Calculated properties

| Compound | Space group | Case | Method | Remark | Result | lab value |
|---|---|---|---|---|---|---|
| Sr2Sb2O2S3 | No. 12 | - | DFT (r2SCAN) | - | computed band gap E_g 1.32 eV | Sr2Sb2O2S3 (P21/c): band gap 2.44 eV (powder, diffuse reflectance) |
| TiVWFe5Co4 | No. 1 | - | PET-OMat-S (machine-learned potential) | - | Voigt–Reuss–Hill shear modulus 63.14 GPa; Hill-averaged Young's modulus 148.1 GPa; largest normal-mode wavenumber at the simulation cell's Brillouin-zone center 313.4 cm⁻¹; excess enthalpy over a mechanical mixture of R3m TiVWCo9 and R3m TiVWFe9 2.595 meV per atom; ν_VRH 0.172; polycrystalline P-wave velocity 4.080 km s⁻¹ | - |
| La2SiO5 | No. 14 | Ca substitutional on La (CaLa) (8-fold site), sublattice concentration 1/8 | BLYP | doubtful: it includes the strain energy of another functional's geometry | energy of substitution 3.68 eV | - |
| Mo2SSe2Te | No. 8 | - | rVV10 | - | E_form -0.57 eV per atom | - |
| MnSe2O5 | No. 15 | (001) face, 12.7 Å thick | hybrid DFT (HSE06) | - | ionisation energy 6.35 eV | - |
| HfTiNbN3 | No. 156 | - | DFT (PBEsol) | - | elastic modulus C33 470.3 GPa; elastic modulus C44 222.6 GPa; ν_VRH 0.256; polycrystalline P-wave velocity 7.428 km s⁻¹; transverse sound velocity v_t of the polycrystalline aggregate 4.257 km s⁻¹; Debye temperature from elastic wave velocities 644.5 K | - |
| RbKGa2H2 | Cm | - | HSE12 | - | computed band gap E_g 0.00 eV | - |
| Ba2Hf3O8 | No. 12 | - | DFT (r2SCAN) | - | average bond length from Hf to its 6 closest atoms 2.098 angstrom | - |
| RuRh4Pt7 | No. 164 | - | hybrid DFT (HSE06) | - | density of states within about 0.4 eV of the Fermi energy 1.109 states/eV per atom; Voigt–Reuss–Hill shear modulus 71.89 GPa; Hill-averaged Young's modulus 199.1 GPa; elastic modulus C11 389.5 GPa; elastic modulus C12 262.5 GPa; elastic modulus C13 213.5 GPa | - |
| CsMg4As3 | No. 123 | neutral As vacancy (VAs) (8-fold site), 32-atom supercell | DFT (r2SCAN) | - | maximum local spin moment 0.016 μ_B | - |
| GaAl2BN4 | I-4 | (100) surface, 4.2 Å film | DFT (PBEsol) | - | EA 3.84 eV | - |
| SrPd2Si2 | No. 139 | - | hybrid DFT (HSE06) | - | computed band gap E_g 0.00 eV | - |
| Nb2Mo2C3 | No. 12 | Hf substitutional on Nb (HfNb), sublattice concentration 1/8 | DFT (PBEsol) | - | density of states within about 0.4 eV of the Fermi energy 0.400 states/eV per atom | - |
| ZrS2 | - | nanosheet | r²SCAN+rVV10 | - | computed maximum bandgap in the neighbourhood of the Fermi energy 1.534 eV; computed occupied-unoccupied gap 1.534 eV | - |
| α-Mg2C3 | - | - | r²SCAN0 | - | computed maximum bandgap in the neighbourhood of the Fermi energy 3.364 eV; computed occupied-unoccupied gap 3.364 eV | - |
| Ag5Pd3Al | No. 44 | - | DFT (r2SCAN) | - | average bond length from Ag to its 12 closest atoms 2.847 angstrom | - |
| V4Pd | No. 69 | - | DFT (PBEsol) | - | Debye temperature from elastic wave velocities 364.8 K | - |
| Sc3TiIr4 | No. 123 | (110) face, 4.4 Å thick | DFT (r2SCAN) | - | work function 3.95 eV | - |
| ZrVAg2Ga4 | P4mm | - | DFT (PBEsol) | - | density of states within about 0.4 eV of the Fermi energy 0.646 states/eV per atom; spin polarization around the Fermi energy 8.69 %; maximum local spin moment 0.805 μ_B | - |
| Co2Al3 | I4/mmm | - | PET-OMat-S (machine-learned potential) | - | Voigt–Reuss–Hill shear modulus 67.77 GPa; Hill-averaged Young's modulus 175.8 GPa; elastic modulus C11 187.3 GPa; elastic modulus C12 148.5 GPa; elastic modulus C13 110.4 GPa; elastic modulus C33 191.3 GPa | - |
| Sr6Zn5Al | Cmmm | (010) surface, 16.2 Å film | DFT (r2SCAN) | - | avg. NN distance r_NN 3.259 angstrom; height difference between the highest and lowest nuclei in the film 13.94 angstrom; shortest interatomic distance 3.170 angstrom | - |
| CaRhCoP2 | I-4m2 | neutral Rh-on-Co antisite, 25-atom cell | DFT (r2SCAN) | - | average outward displacement of the defect's nearest neighbors 0.093 angstrom; max. displacement of host atoms 0.095 angstrom | - |
| CoPd2Ni | Cmmm | - | DFT (PBEsol) | - | unit cell dimension a 5.307 angstrom; b-axis length 7.212 angstrom; unit-cell parameter c 2.647 angstrom | - |
| TiNb2Mo3 | Amm2 | (010) surface, 11.4 Å film | DFT (PBEsol) | - | density of states within about 0.2 eV of the Fermi energy 1.077 states/eV per atom | - |
| Ag2AlBS4 | No. 5 | - | hybrid DFT (HSE06) | - | median optical transition energy 7.151 eV | - |
| BaVF6 | No. 166 | (11-20) face, 7.4 Å thick | hybrid DFT (HSE06) | - | EA 4.99 eV | - |
| HgZn3SSe3 | No. 8 | (010) face, 10.0 Å thick | hybrid DFT (HSE06) | - | avg. NN distance r_NN 2.400 angstrom; height difference between the highest and lowest nuclei in the film 8.767 angstrom; shortest interatomic distance 2.272 angstrom | - |
| LiCN | No. 62 | - | PBEsol+D3 | doubtful: it includes the strain energy of another functional's geometry | E_form -0.18 eV per atom | formation enthalpy -121 kJ/mol |
| WReS4 | Cm | sheet, 1 layer | r²SCAN+D3(BJ) | - | density of states within about 0.2 eV of the Fermi energy 0.515 states/eV per atom | - |
| LiSbF6 | No. 148 | Hg substitutional on Li (HgLi), sublattice concentration 1/4 | WC | doubtful | net magnetic moment of the simulation cell (spin only) 0.000 μ_B; maximum local spin moment 0.000 μ_B | - |
| wurtz-stannite Cu2CdSiS4 | - | Ge substitutional on Cd (GeCd), sublattice concentration 1/4 | PET-OMAD-S (machine-learned potential) | - | energy of substitution 1.32 eV | - |
| Mg3IrAu2 | P4/mmm | In substituting for Mg (next to 4 Au, 4 Ir and 6 Mg), 1 in 12 | DFT (PBEsol) | doubtful: the k-mesh, or the interpolation on it, may be too coarse | density of states within about 0.4 eV of the Fermi energy 0.278 states/eV per atom | - |